Relaxed structures from a DFT study of interstitial Cl in LiTaO3 (R3c)

They can include metastable forms and reference structures, such as a clean host or a free molecule. Learned potentials proposed many of the starting structures, and made any amorphous part.

A periodic cell (ClLi16O48Ta16, charge +5), relaxed in HSE06 with forces of up to 0.19 eV/Å left:
81
Lattice="5.1374 -8.8982 0 -5.1374 -8.8982 0 -5.1374 -2.9661 -9.201" pbc="T T T"
Ta -4.985 -14.817 -8.605
Ta -7.7 -10.356 -8.519
Ta -2.5 -10.344 -8.504
Ta -5.102 -6.066 -8.383
O -4.41 -13.27 -7.605
O -6.657 -11.656 -7.553
O -7.055 -8.826 -7.568
O -1.871 -8.766 -7.569
O -4.17 -19.489 -7.488
O -4.061 -16.09 -7.525
O -6.677 -14.909 -7.529
O -1.499 -11.637 -7.497
O -4.147 -10.519 -7.534
O -4.374 -4.462 -7.489
O -1.588 -14.966 -7.426
Li -5.048 -17.759 -7.303
O -4.096 -7.271 -7.348
Li -2.545 -13.264 -6.859
Li -5.173 -8.936 -6.937
Li -7.569 -13.241 -6.845
Ta 0.095 -12.047 -6.35
Ta -5.059 -11.859 -6.391
Ta -2.294 -7.206 -6.332
Ta -2.473 -16.251 -6.232
O -3.44 -17.715 -5.258
O -5.971 -7.702 -5.25
O -0.993 -13.111 -5.217
O -6.122 -13.035 -5.228
O -3.538 -12.191 -5.222
O -5.576 -10.334 -5.182
O -0.968 -10.163 -5.161
O -0.789 -7.567 -5.209
O -3.088 -5.887 -5.21
O -3.531 -3.135 -5.187
O -3.143 -14.861 -5.147
O -3.111 -8.971 -5.139
Li -7.575 -10.493 -4.789
Li -5.107 -14.678 -4.631
Li -5.05 -5.958 -4.596
Cl -2.275 -9.988 -4.431
Ta 0.372 -8.712 -3.962
Ta -2.54 -13.34 -3.88
Li -5.063 -11.839 -3.875
Ta -2.531 -4.417 -3.881
Ta -5.246 -8.9 -3.807
O -1.726 -9.195 -3.211
O -4.444 -7.382 -2.972
O -1.668 -17.933 -2.872
O -1.519 -14.642 -2.912
O 0.985 -13.545 -2.919
O -4.212 -13.444 -2.893
O -1.915 -11.816 -2.864
O 0.988 -10.14 -2.908
O 0.776 -7.297 -2.896
O -1.491 -5.706 -2.921
O -1.81 -2.863 -2.943
O -4.168 -10.24 -2.842
Li 0.027 -11.831 -2.414
Li -2.491 -16.215 -2.157
Li -2.597 -7.27 -2.25
Li -0.06 -2.991 -1.823
Ta 0.032 -14.813 -1.638
Ta 2.636 -10.371 -1.553
Ta 0.025 -5.902 -1.574
Ta -2.618 -10.512 -1.452
O 1.634 -11.73 -0.668
O -0.898 -10.58 -0.657
O -0.989 -7.237 -0.687
O -0.973 -16.113 -0.637
O -0.564 -13.302 -0.604
O -3.146 -8.881 -0.647
O 2.012 -8.853 -0.597
O -3.475 -6.173 -0.643
O 1.67 -6.139 -0.631
O -0.899 -1.734 -0.557
O -3.545 -11.792 -0.503
O -0.599 -4.408 -0.52
Li -5.124 -8.88 -0.162
Li 0.04 -8.867 -0.157
Li -2.461 -13.449 -0.131
Li -2.557 -4.526 -0.066

A periodic cell (ClLi16O48Ta16, charge +1), relaxed in HSE06 with forces of up to 0.19 eV/Å left:
81
Lattice="5.1374 -8.8982 0 -5.1374 -8.8982 0 -5.1374 -2.9661 -9.201" pbc="T T T"
Li -7.621 -7.438 -9.16
Ta -5.044 -14.852 -8.561
Ta -7.681 -10.351 -8.525
Ta -2.481 -10.35 -8.522
Ta -5.073 -5.936 -8.4
O -1.843 -8.741 -7.683
O -4.431 -13.304 -7.592
O -6.675 -11.702 -7.567
O -4.149 -19.489 -7.532
O -4.08 -16.135 -7.52
O -6.696 -14.991 -7.5
O -1.575 -15.027 -7.471
O -1.501 -11.63 -7.5
O -4.157 -10.549 -7.546
O -7.031 -8.845 -7.533
O -4.04 -7.208 -7.502
O -4.423 -4.383 -7.498
Li -5.101 -8.838 -6.954
Li -4.994 -17.823 -6.92
Li -7.651 -13.319 -6.887
Li -2.519 -13.346 -6.852
Ta -5.092 -11.863 -6.382
Ta -2.346 -7.341 -6.264
Ta -2.536 -16.315 -6.16
Ta 0.072 -11.873 -6.193
O -3.768 -8.638 -5.374
O -3.486 -17.622 -5.182
O -3.133 -14.817 -5.182
O -6.102 -13.125 -5.223
O -0.985 -13.138 -5.226
O -3.598 -12.254 -5.228
O -5.687 -10.424 -5.159
O -0.376 -10.332 -5.181
Cl -2.499 -9.752 -5.237
O -6.034 -7.656 -5.191
O -0.79 -7.541 -5.202
O -3.095 -5.92 -5.22
O -3.44 -3.208 -5.214
Li -5.043 -14.77 -4.641
Li -7.694 -10.419 -4.642
Li -5.075 -5.963 -4.614
Ta -2.518 -13.305 -3.894
Li -5.074 -11.867 -3.868
Ta -2.499 -4.459 -3.9
Ta -5.207 -8.914 -3.83
Ta 0.084 -8.864 -3.819
O -1.665 -17.973 -2.889
O -1.518 -14.642 -2.923
O 0.989 -13.57 -2.94
O -4.195 -13.449 -2.912
O -1.888 -11.819 -2.894
O -4.193 -10.243 -2.864
O 1.071 -10.2 -2.879
O -4.457 -7.4 -2.935
O 0.738 -7.324 -2.901
O -1.503 -5.747 -2.906
O -1.801 -2.92 -2.924
O -1.48 -9.031 -2.762
Li 0.035 -11.864 -2.358
Li -2.533 -16.254 -2.278
Li -2.509 -7.403 -2.247
Li 0.065 -2.936 -1.804
Ta 0.045 -14.829 -1.635
Ta -2.522 -10.373 -1.614
Ta 2.626 -10.387 -1.56
Ta 0.052 -5.902 -1.59
O -0.954 -16.147 -0.65
O -0.566 -13.303 -0.64
O 1.632 -11.731 -0.631
O -3.528 -11.644 -0.582
O -0.898 -10.622 -0.615
O 2.002 -8.865 -0.596
O -3.149 -8.831 -0.644
O -0.947 -7.194 -0.616
O -3.457 -6.14 -0.639
O 1.696 -6.139 -0.647
O -0.545 -4.376 -0.578
O -0.891 -1.69 -0.579
Li 0.025 -8.896 -0.197
Li -2.532 -13.36 -0.033
Li -5.065 -8.903 -0.022

A periodic cell (ClLi16O48Ta16, charge +5), relaxed in DD-RSH-CAM with forces of up to 0.20 eV/Å left:
81
Lattice="5.1374 -8.8982 0 -5.1374 -8.8982 0 -5.1374 -2.9661 -9.201" pbc="T T T"
Ta -4.987 -14.813 -8.603
Ta -7.691 -10.361 -8.521
Ta -2.503 -10.34 -8.506
Ta -5.1 -6.069 -8.382
O -4.431 -13.27 -7.596
O -7.072 -8.832 -7.565
O -1.882 -8.766 -7.564
O -4.161 -19.505 -7.487
O -4.049 -16.077 -7.524
O -6.667 -14.924 -7.521
O -6.649 -11.643 -7.544
O -1.49 -11.62 -7.495
O -4.133 -10.533 -7.518
O -4.392 -4.464 -7.485
O -1.575 -14.985 -7.417
Li -5.041 -17.76 -7.34
O -4.084 -7.257 -7.346
Li -2.547 -13.263 -6.866
Li -7.563 -13.24 -6.854
Li -5.173 -8.937 -6.949
Ta 0.095 -12.055 -6.357
Ta -5.058 -11.857 -6.385
Ta -2.287 -7.209 -6.334
Ta -2.468 -16.256 -6.229
O -3.444 -17.701 -5.246
O -1.003 -13.086 -5.218
O -6.131 -13.019 -5.223
O -3.557 -12.217 -5.218
O -5.56 -10.34 -5.171
O -0.957 -10.15 -5.16
O -5.975 -7.723 -5.249
O -0.792 -7.57 -5.204
O -3.067 -5.894 -5.21
O -3.545 -3.149 -5.192
O -3.118 -14.869 -5.144
O -3.091 -8.961 -5.128
Li -7.58 -10.502 -4.811
Li -5.101 -14.668 -4.641
Li -5.046 -5.966 -4.6
Cl -2.253 -9.971 -4.439
Ta 0.379 -8.703 -3.967
Ta -2.539 -13.339 -3.88
Li -5.062 -11.842 -3.876
Ta -2.532 -4.415 -3.885
Ta -5.253 -8.904 -3.802
O -1.722 -9.212 -3.219
O -4.466 -7.387 -2.969
O -1.661 -17.942 -2.865
O -1.515 -14.625 -2.909
O 0.995 -13.56 -2.919
O -4.203 -13.457 -2.893
O -1.933 -11.824 -2.853
O 0.986 -10.116 -2.907
O 0.762 -7.298 -2.895
O -1.487 -5.686 -2.915
O -1.832 -2.863 -2.942
O -4.172 -10.225 -2.834
Li 0.023 -11.828 -2.426
Li -2.492 -16.208 -2.158
Li -2.612 -7.25 -2.248
Li -0.072 -2.994 -1.823
Ta 0.026 -14.808 -1.64
Ta 2.633 -10.369 -1.55
Ta 0.028 -5.9 -1.574
Ta -2.624 -10.518 -1.451
O 1.622 -11.713 -0.664
O -0.915 -10.595 -0.652
O -0.994 -7.219 -0.688
O -0.982 -16.097 -0.636
O -0.546 -13.305 -0.595
O -3.129 -8.888 -0.642
O 2.027 -8.855 -0.589
O -3.486 -6.191 -0.64
O 1.66 -6.15 -0.625
O -0.91 -1.751 -0.561
O -3.556 -11.78 -0.502
O -0.584 -4.405 -0.518
Li -5.127 -8.879 -0.185
Li 0.036 -8.869 -0.167
Li -2.458 -13.455 -0.147
Li -2.559 -4.532 -0.079

A periodic cell (ClLi16O48Ta16, charge +4, net moment 1 μB), relaxed in DD-RSH-CAM with forces of up to 0.21 eV/Å left:
81
Lattice="5.1374 -8.8982 0 -5.1374 -8.8982 0 -5.1374 -2.9661 -9.201" pbc="T T T"
Li -7.631 -7.406 -9.168
Ta -4.999 -14.818 -8.597
Ta -7.756 -10.308 -8.561
Ta -2.489 -10.334 -8.505
Ta -5.085 -6.014 -8.413
O -4.47 -13.269 -7.586
O -6.776 -11.71 -7.575
O -4.179 -19.466 -7.482
O -4.043 -16.073 -7.511
O -6.67 -14.965 -7.537
O -1.516 -11.638 -7.492
O -4.155 -10.565 -7.531
O -7.072 -8.864 -7.514
O -1.874 -8.81 -7.517
O -4.433 -4.416 -7.461
O -1.549 -15.054 -7.437
O -4.06 -7.226 -7.399
Li -5.027 -17.736 -6.998
Li -5.138 -8.86 -6.954
Li -2.55 -13.363 -6.894
Li -7.671 -13.34 -6.913
Ta -5.259 -11.821 -6.506
Ta 0.088 -11.98 -6.325
Ta -2.313 -7.233 -6.314
Ta -2.528 -16.337 -6.163
O -3.606 -12.343 -5.258
O -3.588 -17.632 -5.223
O -3.086 -14.815 -5.158
O -6.086 -13.046 -5.228
O -1.012 -13.034 -5.175
O -5.531 -10.385 -5.202
O -0.868 -10.143 -5.237
O -3.168 -8.859 -5.154
O -5.973 -7.745 -5.239
O -0.83 -7.538 -5.184
O -3.084 -5.86 -5.234
O -3.534 -3.138 -5.18
Cl -2.422 -10.241 -5.068
Li -5.059 -14.716 -4.644
Li 2.503 -10.392 -4.619
Li -5.008 -6.005 -4.648
Li -5.107 -11.87 -3.901
Ta -2.526 -4.424 -3.877
Ta -2.448 -13.423 -3.787
Ta -5.174 -8.913 -3.81
Ta 0.108 -8.742 -3.781
O -4.436 -7.394 -2.95
O -1.817 -2.881 -2.95
O -1.599 -17.969 -2.877
O -1.497 -14.728 -2.877
O 0.99 -13.574 -2.929
O -4.163 -13.472 -2.91
O -4.176 -10.261 -2.858
O 1.076 -10.142 -2.93
O -1.485 -5.683 -2.905
O -1.909 -11.882 -2.841
O -1.494 -9.064 -2.821
O 0.745 -7.292 -2.843
Li 0.045 -11.817 -2.43
Li -2.492 -7.406 -2.36
Li 2.628 -7.402 -2.172
Li 0.079 -2.897 -1.815
Ta 0.066 -14.824 -1.603
Ta -2.527 -10.372 -1.595
Ta 2.644 -10.373 -1.569
Ta 0.038 -5.885 -1.56
O 1.632 -11.699 -0.651
O -0.945 -16.115 -0.613
O -0.545 -13.323 -0.611
O -0.895 -10.621 -0.635
O -3.152 -8.827 -0.639
O 2.034 -8.837 -0.627
O -0.965 -7.168 -0.606
O -3.444 -6.114 -0.625
O 1.684 -6.119 -0.604
O -0.55 -4.359 -0.552
O -0.91 -1.72 -0.56
O -3.541 -11.631 -0.545
Li 0.043 -8.878 -0.348
Li -2.494 -13.327 -0.179
Li -5.108 -8.919 -0.187

A periodic cell (ClLi16O48Ta16, charge +1), relaxed in DD-RSH-CAM with forces of up to 0.17 eV/Å left:
81
Lattice="5.1374 -8.8982 0 -5.1374 -8.8982 0 -5.1374 -2.9661 -9.201" pbc="T T T"
Li -7.609 -7.444 -9.16
Ta -5.035 -14.851 -8.567
Ta -7.676 -10.353 -8.526
Ta -2.486 -10.351 -8.521
Ta -5.07 -5.925 -8.398
O -1.877 -8.739 -7.675
O -4.447 -13.308 -7.584
O -6.665 -11.683 -7.556
O -4.134 -19.499 -7.535
O -4.077 -16.12 -7.512
O -6.686 -14.984 -7.496
O -1.562 -15.04 -7.469
O -1.49 -11.61 -7.5
O -4.15 -10.565 -7.542
O -7.043 -8.844 -7.537
O -4.035 -7.19 -7.499
O -4.439 -4.383 -7.499
Li -4.986 -17.83 -6.929
Li -7.663 -13.293 -6.892
Li -5.092 -8.827 -6.946
Li -2.511 -13.352 -6.846
Ta -5.089 -11.868 -6.38
Ta -2.344 -7.312 -6.284
Ta -2.53 -16.321 -6.161
Ta 0.07 -11.859 -6.192
O -3.748 -8.619 -5.365
O -3.484 -17.601 -5.174
O -3.108 -14.82 -5.181
O -6.104 -13.109 -5.216
O -0.996 -13.114 -5.225
O -3.611 -12.283 -5.225
O -0.325 -10.33 -5.187
Cl -2.564 -9.765 -5.225
O -6.034 -7.675 -5.193
O -0.812 -7.565 -5.206
O -3.083 -5.918 -5.219
O -3.441 -3.232 -5.223
O -5.652 -10.423 -5.146
Li -5.036 -14.784 -4.655
Li -7.71 -10.426 -4.657
Li -5.072 -5.968 -4.614
Ta -2.515 -13.305 -3.894
Li -5.073 -11.876 -3.864
Ta -2.503 -4.456 -3.906
Ta -5.215 -8.919 -3.822
Ta 0.073 -8.872 -3.83
O -1.657 -17.977 -2.877
O -1.51 -14.627 -2.92
O 0.998 -13.584 -2.937
O -4.184 -13.463 -2.91
O -1.904 -11.822 -2.888
O 1.076 -10.183 -2.871
O -4.477 -7.403 -2.93
O 0.714 -7.33 -2.908
O -1.497 -5.73 -2.907
O -1.822 -2.916 -2.93
O -4.198 -10.228 -2.845
O -1.475 -9.05 -2.761
Li 0.029 -11.863 -2.377
Li -2.549 -16.243 -2.287
Li -2.501 -7.404 -2.248
Li 0.067 -2.933 -1.791
Ta 0.047 -14.83 -1.632
Ta -2.523 -10.376 -1.613
Ta 2.624 -10.386 -1.562
Ta 0.048 -5.901 -1.601
O 1.685 -6.162 -0.653
O -0.965 -16.13 -0.647
O -0.55 -13.307 -0.632
O 1.631 -11.715 -0.621
O -3.54 -11.633 -0.584
O -0.904 -10.638 -0.614
O 2.014 -8.871 -0.59
O -3.127 -8.835 -0.639
O -0.956 -7.182 -0.623
O -3.465 -6.156 -0.636
O -0.524 -4.375 -0.582
O -0.899 -1.707 -0.583
Li 0.019 -8.893 -0.225
Li -2.536 -13.376 -0.055
Li -5.06 -8.902 -0.026

A periodic cell (ClLi16O48Ta16, atomic moments summing to 0.9 μB), relaxed in r2SCAN with forces of up to 0.11 eV/Å left:
81
Lattice="5.1374 -8.8982 0 -5.1374 -8.8982 0 -5.1374 -2.9661 -9.201" pbc="T T T"
Li -2.585 -16.292 -9.167
Li -2.573 -7.437 -9.175
Ta -5.156 -14.787 -8.513
Ta -7.704 -10.362 -8.5
Ta -2.541 -10.397 -8.492
Ta -5.164 -5.959 -8.502
O -1.459 -11.771 -7.682
O -1.941 -8.707 -7.684
O -4.484 -13.268 -7.551
O -6.674 -11.679 -7.55
O -4.193 -19.466 -7.465
O -4.145 -16.128 -7.544
O -6.778 -14.98 -7.51
O -1.659 -15.034 -7.518
O -4.152 -10.56 -7.467
O -7.067 -8.844 -7.514
O -4.16 -7.246 -7.516
O -4.448 -4.442 -7.507
Li -5.126 -17.732 -7.206
Li -7.664 -13.33 -6.91
Li -2.541 -13.31 -6.917
Li -5.115 -8.886 -6.835
Ta -2.619 -16.308 -6.198
Ta 0.102 -11.97 -6.217
Ta -5.159 -11.865 -6.202
Ta -2.576 -7.375 -6.191
Cl -1.451 -10.172 -5.645
O -3.275 -3.304 -5.428
O -1.034 -13.207 -5.29
O -3.633 -17.637 -5.239
O -3.252 -14.797 -5.216
O -6.076 -13.21 -5.202
O -3.53 -12.122 -5.221
O -5.766 -10.329 -5.208
O -3.647 -8.654 -5.222
O -6.126 -7.599 -5.198
O -0.961 -7.538 -5.171
O -3.243 -5.889 -5.213
Li -7.713 -10.417 -4.668
Li -0.014 -14.821 -4.576
Li -0.002 -5.935 -4.552
O 0.137 -10.933 -4.421
Li -3.074 -10.511 -4.305
Ta -2.594 -13.363 -3.905
Ta -0.02 -8.887 -3.873
Ta -5.198 -8.824 -3.87
Ta -2.555 -4.447 -3.919
O 0.92 -13.499 -2.964
O -1.994 -2.856 -2.963
O -1.653 -17.938 -2.875
O -1.555 -14.646 -2.939
O -4.23 -13.55 -2.92
O -2.035 -11.798 -2.937
O -4.201 -10.166 -2.869
O -1.662 -9.096 -2.896
O -4.481 -7.316 -2.935
O 0.627 -7.341 -2.947
O -1.578 -5.751 -2.914
O 1.013 -9.935 -2.614
Li -0.036 -11.75 -2.513
Li -2.57 -7.397 -2.302
Li 2.539 -7.387 -2.259
Li -0.033 -2.943 -2.271
Ta 0.008 -14.774 -1.606
Ta -2.602 -10.368 -1.556
Ta 2.578 -10.373 -1.553
Ta 0 -5.932 -1.597
O -0.979 -16.087 -0.639
O -0.644 -13.256 -0.641
O -3.565 -11.715 -0.608
O 1.594 -11.689 -0.584
O -0.941 -10.559 -0.623
O -3.248 -8.838 -0.595
O -1.015 -7.251 -0.631
O 1.633 -6.161 -0.648
O -3.496 -6.106 -0.605
O -0.662 -4.397 -0.627
O -0.869 -1.69 -0.625
O 1.975 -8.822 -0.547
Li 0.021 -8.884 -0.028
Li 5.091 -8.879 -0.011
